First-principles data

Ga2TaSe5 in P1 / r2SCAN+rVV10 / energy of formation -0.8 eV/atom
Gd4O5 in C2/m / DFT (r2SCAN) / energy of formation -3.4 eV/atom
Gd3O4 in C2/m / r2SCAN+rVV10 / energy of formation -3.6 eV/atom
BaAcGe3 in Fmmm / hybrid DFT (HSE06) / energy of formation -0.7 eV/atom
TiAu2 in I4/mmm / DFT (r2SCAN) / energy of formation -0.5 eV/atom
TiW2Co in Fm-3m / DFT (PBEsol) / energy of formation 0.2 eV/atom
In3SbS4 in P-4m2 / r2SCAN+rVV10 / energy of formation -0.6 eV/atom
SrMg2O3 in P21/m / DFT (r2SCAN) / energy of formation -2.9 eV/atom
FeGa3 in P63/mmc / DFT (r2SCAN) / energy of formation 0.0 eV/atom; vs experiment: FeGa3 (P42/mnm): formation enthalpy = -99.2 kJ/mol (powder, 298 K, direct synthesis calorimetry)
Sc2Te3 in Pbcn, spin-paired calculation / r2SCAN+rVV10 / energy of formation -1.4 eV/atom
La2CuTiO6 in P21/c / hybrid DFT (HSE06) / energy of formation -2.9 eV/atom
Mn2HfSe4 in Pbam / r2SCAN+rVV10 / energy of formation -1.2 eV/atom
Zn3As2 in P42/nmc, spin-paired calculation / r2SCAN+rVV10 / energy of formation -0.2 eV/atom; vs experiment: Zn3As2 (P42/nmc): formation enthalpy = -136 kJ/mol
Ta2VMnFe2Sb3 in P3m1 / DFT (r2SCAN) / energy of formation -0.1 eV/atom
SrCoMnN2 in P42/mmc / DFT (r2SCAN) / energy of formation -0.4 eV/atom
NaRuAlH6 in F-43m / DFT (r2SCAN) / energy of formation -0.1 eV/atom